Calculated properties

Crystal  Space group  Case  Theory  Remark  Result  measured
B2 AlPt  No. 221  -  PBEsol  -  density 12.86 g/cm³; mean distance to the nearest neighbour 2.651 Å; lattice constant a 3.061 Å; mean distance from the Pt site to its 8 nearest neighbours 2.651 Å  AlPt (P213): density 12.8 g/cm³ (X-ray)
rhombohedral AlCu2Ag  No. 160  under 4.5 GPa pressure  PBEsol  -  density of states within about 0.2 eV of the Fermi level 0.265 states/eV per atom  -
orthorhombic NbBiLi2O6  No. 38  uniaxially strained by +3% along [010]  PET-OMat-S (machine-learned potential)  -  volume 15.7 Å³ per atom  -
B1 CeTe  -  -  r2SCAN  -  net magnetic moment 0.55 μB per atom  -
LuAuSn  F-43m  -  PBE  -  volume 24.5 Å³ per atom  volume 23.58 Å³/atom (diffraction)
cubic CoVSi  No. 216  -2% (001) biaxial strain  PBEsol  doubtful  static dielectric constant 41.8  -
rhombohedral ZnCd3SSe3  No. 160  -  PET-OMat-S (machine-learned potential)  -  formation energy -0.64 eV per atom  -
rhombohedral Cd2PI  No. 160  -  PBEsol  -  volume 30.7 Å³ per atom  -
CrVO4-type PVO4  -  FM  r2SCAN  -  net magnetic moment 0.33 μB per atom  -
boron carbide (B13C2)  -  +0.75% (10-10) biaxial strain  PBEsol  -  density of states within about 0.4 eV of the Fermi level 0.208 states/eV per atom  -
orthorhombic Ti2HfBa3O9  No. 65  -  revTPSS  doubtful  hole mass (harmonic mean over directions) 1.223 m_e  -
rhombohedral Ge4SnSiN8  No. 160  +0.5% (0001) biaxial strain  PET-OMat-S+D3(BJ) (machine-learned potential)  -  volume 10.3 Å³ per atom  -
WMo  R-3m  -  LDA  -  volume 15.6 Å³ per atom  -
tetragonal TiZrPb2O6  No. 99  -3.6% equibiaxial strain in (100), other strain components zero  PBE  -  mean distance to the nearest neighbour 2.056 Å; shortest distance from Pb to its first shell of neighbours 2.489 Å; longest distance from Pb to its first shell of neighbours 2.550 Å  -
orthorhombic ordered Ta0.5Nb0.5Bi  No. 44  -  PBEsol  -  volume 22.7 Å³ per atom  -
orthorhombic PtPdLa2Si4  No. 38  -  MACE-MPA-0 (machine-learned potential)  without LO-TO splitting  highest zone-center phonon frequency 343 cm⁻¹  -
monoclinic ordered Si0.5Ge0.5  No. 8  -  PBE  -  lattice constant a 13.13 Å; lattice constant b 3.961 Å; lattice constant c 9.695 Å; density 3.810 g/cm³; mean distance to the nearest neighbour 2.400 Å; β of the conventional cell 119.5 °  -
rhombohedral MnCo3Na3O8  No. 166  -  r2SCAN  -  largest spin moment on one atom 2.920 μB  -
orthorhombic In3P2Sb  No. 21  -  PET-OMAD-S (machine-learned potential)  -  shear modulus (Hill average) 25.43 GPa; Young's modulus (Hill average) 66.05 GPa; highest zone-centre vibration of the computed cell 308.8 cm⁻¹; energy relative to the I-4m2 order 0.849 meV/atom  -
rhombohedral ordered CdS0.5Se0.5  No. 160  R3m ordering, 38% unlike pairs  PBE  -  formation energy -0.62 eV per atom  -
orthorhombic PbSi3C4  No. 25  -  PBE0  -  calculated band gap 2.19 eV  -
rhombohedral Pb4Fe3Ru  No. 146  -  PET-OMat-S (machine-learned potential)  -  volume 20.2 Å³ per atom  -
TiNiSi2  P4/mmm  +2% biaxial strain in the (001) plane  LDA (VWN)  -  density of states within about 0.2 eV of the Fermi level 0.455 states/eV per atom; mean Fermi velocity 4.370 10⁵ m/s  -
trigonal In3P2As  No. 156  -  GFN1-xTB (tight binding)  -  volume 27.0 Å³ per atom  -